Computed values

Crystal	Space group	Case	expt.	Functional	Remark	Calculated E_gap [eV]
Co2SnBi	P21	pressure: 4 GPa	-	PBE	-	0.0
InGaAsP	Pmn21	-	-	HSE06@PBE	-	1.3
tetragonal perovskite SrHfO3	-	+1.5% (001) biaxial strain	unstrained SrHfO3 (cubic perovskite, Pm-3m): band gap 6.1 eV	PBE	-	4.0
Zn3SeTe2	C222	-	-	PBEsol	-	0.3
SnO2	P6222	-	SnO2 (rutile, P42/mnm): band gap 3.59 eV	r2SCAN	-	2.6
Al8C3N4	R-3m	-	-	PBE	-	0.0
TlNaPb2I6	P4/mmm	-	-	HSE06@PBE	-	1.8
NaLaTi2O6	I-42m	-	-	BLYP	-	2.0
K2CdSe2O6	R-3m	-	band gap 4.77 eV (powder, UV-vis diffuse reflectance)	HSE06@PBE	-	5.6
InGaAl2O6	R3	-	-	HSE06@PBE	-	4.6
C	R-3m	-1% (0001) biaxial strain	unstrained C (diamond, Fd-3m): band gap 5.47 eV (300 K)	HSE06	-	0.0
2H β-GaSe	-	-2.4% (0001) biaxial strain	unstrained GaSe (P63/mmc): band gap 2.0 eV	HSE06	-	2.0
InAlN2	P3m1	-	Al0.5In0.5N (alloy, wurtzite, P63mc): optical gap 2.56 eV (film, sputtered on sapphire, degenerate n-type 10^20-10^21 cm-3, Burstein-Moss shifted)	r2SCAN	-	1.4
K3ZnH5	I4/mcm	-	-	PBEsol	-	3.5
HfSiC2	P63mc	+1.5% (0001) biaxial strain	-	HSE06@PBE	-	1.9
anatase-type ZrO2	I41/amd	-1.5% biaxial strain in the (001) plane	unstrained ZrO2 (P21/c): band gap 5.5 eV	SCAN	-	4.7
CdMnS2	Cm	-	Mn0.5Cd0.5S (alloy): optical gap 2.24 eV (powder, direct-gap plot, (αhν)^2, diffuse reflectance Tauc plot)	PBE+U	-	1.6
Ga2BAs3	P3m1	at 1.5 GPa	-	HSE06	-	0.8
NiPtO4	-	ultrathin sheet	-	PW91	-	0.6
open-framework Si (Si24)	-	+3% (100) biaxial strain, out-of-plane dimension fixed	unstrained Si (Cmcm): band gap 1.29 eV (powder, optical absorption edge)	r2SCAN+rVV10	-	0.7
YAlN2	P4/mmm	on the lattice of ScAlN2	-	HSE03	doubtful: the step to a band edge, which was taken from another method's bands, may not hold here	1.1
Ba2YTaO6	Fm-3m	+2% uniaxial strain along [110]	unstrained Ba2YTaO6 (Fm-3m): band gap 4.6 eV (powder, diffuse reflectance)	PBE	-	3.3
Na2TaNbO6	R-3	-	-	HSE06@PBE	-	4.2
Sn2GeSiO8	Cmmm	+2.4% uniaxial strain along [001]	-	GW (G0W0@PBE)	-	3.0